Task: estimate the AM05 result for 15R-silicon carbide (biaxial ε∥ = +1%, (0001) plane).
Answer: hole effective mass mh* harmonically averaged over directions 0.614 m_e
Experimentally, unstrained SiC (alpha, wurtzite, P63mc) has a hole mass of 1 m_e (300 K).

Q: What does DFT (r2SCAN) give for Ga4GeSe8 in C2/m (remark: doubtful: it includes the strain energy of another functional's geometry)?
A: The formation energy from the elements is -0.44 eV/atom.

Q: What does PBE+U give for GdCo9Si4 (gadolinium cobalt silicide) in I4/mcm?
A: The magnetic moment per atom is 0.14 Bohr magnetons per atom.
Measurements on it find a saturation moment per atom of 0.3581 μB (polycrystal, 3 K, SQUID magnetometry).

Q: What does MACE-MPA-0 (machine-learned potential) give for Co2Pt2PbGe (cobalt platinum lead germanide) in P-6m2?
A: The formation energy from the elements is 0.17 eV/atom.

Q: What does PBE+U give for Li2ZnCoF7 in Imma?
A: The atomic volume is 11.9 Å³ per atom.

Q: What does DFT (r2SCAN) give for intermetallic Fe3Co10Mn in P3m1?
A: The density of electronic states g(E) within roughly 0.4 eV on either side of the Fermi level is 0.895 states/eV per atom, the spin polarization P close to the Fermi level is -54.78 % and the largest local magnetic moment (spin contribution) is 2.737 μB.

Q: What does DFT (LDA) give for Pb3AsPO8 in R3m (external pressure of 2 GPa)?
A: The volume change is -1.960 %.

Task: estimate the optB88-vdW result for Ga2In3As5 (gallium indium arsenide) in R3m.
Answer: atomic volume 27.7 Å³ per atom